Computed values

ZnBi2Te4 (space group R-3m, #166) | hybrid DFT (HSE06) (remark: doubtful: the step to a band edge, which was taken from another method's bands, may not hold here) | theoretical E_gap: 0.39 eV
MgZn2O3 (space group P3m1), (11-20) surface, 9.8 Å film | PBE+D3(BJ) | theoretical E_gap: 1.58 eV [expt.: MgZn2O3 (alloy, P63mc): band gap = 3.99 eV (film, optical transmission)]
lithium gallium disulfide (LiGaS2) (space group Pmn21, #31), (100)-oriented surface, 9.5 Å thick film | HSE06@PBE | theoretical E_gap: 3.51 eV [expt.: bulk LiGaS2 (Pna21): band gap = 3.93 eV (300 K, optical absorption)]
MgZnO2 (space group P3m1, #156), (11-20)-oriented surface, 8.2 Å thick film | PBEsol+D3 | theoretical E_gap: 2.13 eV [expt.: MgZnO2 (alloy, P63mc): band gap = 4.5 eV (film)]
NaLuO2 (space group I41/amd, #141) | DFT-PBEsol | theoretical E_gap: 3.76 eV
CdInAlO4 (space group R3m, #160), (11-20)-oriented surface, 8.4 Å thick film | DFT-PBE | theoretical E_gap: 1.16 eV
InGaPAs (space group R3m, #160), (11-20)-oriented surface, 6.2 Å thick film | HSE06@PBE | theoretical E_gap: 1.12 eV
bronze-phase titanium(IV) oxide, (001)-oriented surface, 18.8 Å thick film | DFT-PBE | theoretical E_gap: 2.57 eV [expt.: TiO2 (TiO2 (B), C2/m): band gap = 3.0 eV (n-type)]
Ga4Al2SbPAs4 (space group C2, #5) | DFT (r2SCAN) | theoretical E_gap: 1.07 eV
C15 ScAl2 (space group Fd-3m, #227) | DFT (LDA) | theoretical E_gap: 0.00 eV [expt.: band gap = 0 eV (C15 (Cu2Mg type), a metal, no gap)]
Bi2Sb2SeTe5 (space group C2/m) | HSE06@PBE | theoretical E_gap: 0.41 eV
germanium-I, (001)-oriented surface, H-passivated thin film, t = 4.3 Å | HSEsol | theoretical E_gap: 2.90 eV
alpha-quartz SiO2 (space group P3221) | MS2 | theoretical E_gap: 6.21 eV [expt.: band gap = 9.0 eV (quartz, approximate)]
copper monochloride (CuCl) (space group P42/ncm, #138), nanosheet, 4-layer | PBE+D3(BJ) | theoretical E_gap: 2.25 eV [expt.: bulk CuCl (γ): band gap = 3.4 eV (direct)]
Hf2TiC3 (space group Cmmm, #65), (010)-oriented surface, 20.3 Å thick film | DFT-PBE | theoretical E_gap: 0.00 eV
Al2InGaN4 (space group Pm, #6) | HSE03 | theoretical E_gap: 2.70 eV